Calculated properties

When ReVBr$_6$ [R$\bar{3}$] is calculated with r²SCAN+U, the energy of formation is -0.65 eV/atom.
When Tm$_2$SiI$_2$ [R$\bar{3}$m] is calculated with optB86b-vdW, the density is 6.69 g/cm³, the energy above competing phases is -33 meV/atom and the states at Fermi level is 0.11 per eV per atom.
When CuMgAs [P4/nmm] is calculated with r2SCAN meta-GGA, the volume is 16.4 Å³/atom. When CuMgAs (P4/nmm) is measured, the volume is 16.31 Å³/atom (diffraction).
We ran r²SCAN+U on CrKF$_6$ [R$\bar{3}$] (remark: the magnetic order is undecided) and found that its largest atomic moment is 0.87 μB, its magnetisation is 0.11 T and its lead of parallel spins over the best other order is 0.0 meV per magnetic atom.
When SD-Li$_2$PO$_2$N (gap: HSE06, wavelength: 589, thickness: 500) is calculated with r²SCAN with independent particles and HSE06's gap, where absorption reaches 1 per μm (remark: by direct transitions alone, 0.74 eV above the indirect gap), the photon energy at which absorption reaches 1 per μm is 8.31 eV.
When Mn$_3$As$_2$ [Ibam] is calculated with r2SCAN meta-GGA, the energy of formation is -0.43 eV/atom.
We ran r2SCAN meta-GGA on TaBaS$_3$ [P6$_3$/mmc] and found that its computed band gap is 0.00 eV.
We ran r2SCAN meta-GGA on Fe$_3$CuO$_6$ [Pc] and found that its net moment is 0.00 μB/atom.
We ran DFT (PBE) on Hf$_3$Sc$_4$O$_{12}$ [R3] and found that its volume is 11.8 Å³/atom.
When PtCs$_2$Br$_5$ [P4/mmm] (no spin) is calculated with r²SCAN+rVV10, the energy of formation is -1.26 eV/atom.
We ran HSE06 hybrid DFT on magnesite (MgCO3) [R-3c] and found that its computed band gap is 7.16 eV.
When RhTeCl [C2/m] is calculated with HSE06 hybrid DFT, the computed least direct gap is 1.72 eV. In the lab, it shows a band gap of 0.7 eV (295 K, transmission EELS excitation onset).
When SiB13N [R3m] is calculated with DFT (PBE), the energy of formation is 0.02 eV/atom.
We ran r²SCAN+rVV10 on Cr3SeCl7 [P3m1] and found that its volume is 22.0 Å³/atom.
When RbIF$_4$ [I4/mcm] is calculated with r2SCAN meta-GGA, the electronic permittivity by r2SCAN is 2.30.
We ran HSEsol on AgBaAs [P6$_3$/mmc] and found that its net moment is 0.00 μB/atom.